{"formula": "NaCl-type AgI", "xc": "AM05", "theoretical energy band gap [eV]": 0.47, "measured": "AgI (wurtzite, P63mc): band gap 2.8 eV (300 K)"}
{"formula": "InCd3", "sg": "Pm-3m", "xc": "DFT (PBEsol)", "theoretical energy band gap [eV]": 0.00}
{"formula": "KAg2PS4", "sg": "I-42m", "xc": "PBE0", "theoretical energy band gap [eV]": 2.81, "measured": "band gap 2.92 eV (powder, optical absorption edge)"}
{"formula": "CuGa2N4Sn", "sg": "P-6m2, no. 187", "xc": "DFT (PBE)", "theoretical energy band gap [eV]": 0.00}
{"formula": "ordered In0.75Ga0.25Se0.5S0.5", "sg": "P3m1, no. 156", "xc": "HSE06@PBE", "theoretical energy band gap [eV]": 1.26}
{"formula": "KLiSe", "sg": "P4/nmm, no. 129", "case": "-0.8% axial strain in the [100] direction", "xc": "DFT (PBE)", "theoretical energy band gap [eV]": 2.56}
{"formula": "Al4Ga2N3Sb3", "sg": "P3m1, no. 156", "case": "at p = 1 GPa", "xc": "rVV10", "theoretical energy band gap [eV]": 0.00}
{"formula": "rock-salt AlAs", "sg": "Fm-3m", "xc": "DFT (PBEsol)", "theoretical energy band gap [eV]": 0.00, "measured": "AlAs (F-43m): band gap 2.16 eV (298 K)"}
{"formula": "WCrO6", "case": "sheet", "xc": "DFT (PBE)", "theoretical energy band gap [eV]": 0.91}
{"formula": "BiCa3O8P", "sg": "R3m, no. 160", "xc": "HSE06 hybrid DFT", "theoretical energy band gap [eV]": 3.11}
{"formula": "Ge5Si2C", "sg": "P3m1", "case": "+3% uniaxial strain along [11-20]", "xc": "DFT (PBE)", "theoretical energy band gap [eV]": 0.00}
{"formula": "h-BN", "sg": "P63/mmc", "case": "+2.4% biaxial strain in the (0001) plane, other dimensions held", "xc": "DFT-LDA", "theoretical energy band gap [eV]": 3.24, "measured": "unstrained BN (hexagonal, P63/mmc): band gap 5.9 eV"}